DFT results

## bcc Au
PET-MAD-S 1.6 (machine-learned potential) results
average volume per atom: 17.8 A^3/atom
lab value: Au (Fm-3m): volume = 16.96 Å³/atom (diffraction)

## RuGeS4 [Cmmm], at 2.5 GPa
PBEsol results
average volume per atom: 17.6 A^3/atom

## monoclinic BiSbS₃ [C2, #5]
PBE+D3(BJ) results
remark: doubtful: it relaxed to a cell whose proportions differ from the given one's by over 8%
average volume per atom: 24.3 A^3/atom

## theta-Al₂Cu
MACE-MPA-0 (machine-learned potential) results
average volume per atom: 14.9 A^3/atom
lab value: volume = 14.96 Å³/atom (diffraction)

## tetragonal VF₂Cl [P4/mmm, #123], +1% isotropic strain within the (110) plane
PET-OMat-S (machine-learned potential) results
average volume per atom: 18.9 A^3/atom

## Heusler TiCo₂Sn [Fm3̄m, #225]
PET-OMat-S (machine-learned potential) results
average volume per atom: 14.1 A^3/atom
lab value: volume = 14.02 Å³/atom (diffraction)

## monoclinic In₄Ga₃P₃Sb₄ [Cm, #8], at 1.5 gigapascals
PET-MAD-S 1.6 (machine-learned potential) results
average volume per atom: 27.4 A^3/atom

## wurtzite CuI, +1% uniaxial deformation along [0001]
MS2 results
average volume per atom: 27.0 A^3/atom
lab value: unstrained CuI (P63mc): volume = 28.51 Å³/atom (diffraction)

## tetragonal WMoO₆ [P4/n, #85]
PBEsol results
average volume per atom: 13.5 A^3/atom

## orthorhombic WVO₄ [Cmmm, #65], ferromagnetic (110) sheets with alternating magnetization
PBE results
average volume per atom: 10.8 A^3/atom

## Ti₅Al₂C₃ MAX phase, +2% uniaxial deformation along [11̄00]
CHGNet 0.3.0 (machine-learned potential) results
average volume per atom: 13.3 A^3/atom

## cubic Cs₂NiAuF₆ [Fm3̄m, #225]
CHGNet 0.3.0 (machine-learned potential) results
average volume per atom: 17.0 A^3/atom